Calculated properties

Crystal	Symmetry	System	experiment	Theory	Remark	V/N [Å³/atom]
CoCu5Ni4	P-6m2, hexagonal	-	-	rev-vdW-DF2	doubtful	11.1
TeSe3	P4/mmm	+1.6% uniaxial strain along [001]	-	r²SCAN+D3(BJ)	-	24.6
HfSe6Zr2	Immm, orthorhombic	-	-	PET-MAD-S 1.6 (machine-learned potential)	-	23.2
Nb3HfO8	C222	-	-	DFT-PBEsol	-	12.2
Li4In3FeO8	C2/m	-	-	PBE+U	-	10.9
zinc blende gallium(III) arsenide	F-43m, cubic	-	volume 22.59 Å³/atom (diffraction)	DFT-r2SCAN	-	22.8
F6GeKNa	F-43m, cubic	(001) in-plane biaxial strain of -0.5%	-	DFT-PBEsol	-	15.0
Co5Ru	C2/m, monoclinic	(100) in-plane biaxial strain of -3%	-	DFT-PBEsol	-	10.4
Ta	Im-3m	-	volume 18.01 Å³/atom (diffraction)	DFT-r2SCAN	-	18.1
HfO6Zr2	Immm, orthorhombic	16 GPa	-	DFT-PBEsol	-	10.2
C4Mo3Si	P-43m, cubic	-	-	DFT-PBE	-	12.5
Ag2CoPb	Fm-3m, cubic	-	-	EAM (force field)	not the ground state	18.8